Q: What does r2SCAN+rVV10 give for rhombohedral Sc4SbTe3 (R-3m, rhombohedral)?
A: The density is 5.64 g/cm³, the energy above competing phases is 58 meV/atom, the cohesive energy is 4.66 eV/atom and the states at Fermi level is 0.60 per eV per atom.

Q: What does rev-vdW-DF2 give for HfSnTe4 (Cmc21)?
A: The formation energy is -0.5 eV per atom.

Q: What does r2SCAN give for hexagonal Ni3Ga (P63/mmc, hexagonal) (remark: the magnetic order is undecided)?
A: The largest atomic moment is 0.40 μB, the magnetisation is 0.00 T, the size of the spin polarisation at Fermi level is 0.00 % and the lead of parallel spins over the best other order is -2 meV per magnetic atom.
Experiment gives Ni3Ga (Pm-3m) a saturation moment per atom of 0.122 μB (doped with 1 at.% Fe; printed per Fe atom, magnetization).

Task: estimate the r2SCAN+rVV10 result for monoclinic Ca2CuGe2 (C2/m, monoclinic).
Answer: magnetic moment 0.0 μB per atom

Task: estimate the r2SCAN result for cubic Ti3ON3 (I-43m, cubic).
Answer: shear modulus 126 GPa and Young's modulus 305 GPa

Task: estimate the B3LYP result for Ca3ZnZr4(AsO4)8 (I-42m).
Answer: calculated band gap 5.8 eV

Task: estimate the r2SCAN result for a monoclinic Sc4ZrO(110) slab (C2/c, monoclinic) (remark: on (110), next to Sc).
Answer: energy of H2's fragments side by side in r2SCAN -1.98 eV

Task: estimate the HSE06 result for tetragonal MnGa2S4 (manganese thiogallate) (I-4, tetragonal).
Answer: calculated band gap 3.5 eV
As measured, MnGa2S4 (I-4) has a band gap of 3.75 eV (single crystal, along c, spectroscopic ellipsometry).

Task: estimate the HSE06+D3 result for cubic ordered In0.75Al0.25As (P-43m, cubic).
Answer: magnetic moment 0.0 μB per atom

Task: estimate the r2SCAN result for tetragonal W3Ge4 (I4/mmm, tetragonal).
Answer: shear modulus 154 GPa and Young's modulus 370 GPa

Task: estimate the r2SCAN, with a whole hole result for Pb3(PO4)2 (C2/c) (element: O, hole: whole).
Answer: first inflection of the O K edge with a whole hole 532.8 eV, first peak of the O K edge with a whole hole 534.0 eV, cross-section at the first peak of the O K edge with a whole hole 0.782 Mb and tallest peak of the O K edge with a whole hole 537.2 eV

Q: What does r2SCAN give for the Ne interstitial in orthorhombic LaNi2ZnAl4 (Immm, orthorhombic)?
A: The binding energy of one added Ne atom is -3.30 eV, the volume that one added Ne atom takes up is 20.9 Å³ and the change of the cell's net moment with one Ne atom added is 0.00 μB.

Q: What does r2SCAN give for KPd2Sb (Pnma)?
A: The formation energy is -0.4 eV per atom.

Q: What does r2SCAN give for tetragonal LiV2F6 (P42/mnm, tetragonal)?
A: The volume is 11 Å³ per atom.

Task: estimate the r2SCAN+rVV10 result for monoclinic BN4S4F3 (P21/c, monoclinic).
Answer: magnetic moment 0.0 μB per atom

Q: What does r2SCAN give for interstitial Ar in Pd5B (P21/c)?
A: The volume that one added Ar atom takes up is 29.8 Å³ and the change of the cell's net moment with one Ar atom added is 0.00 μB.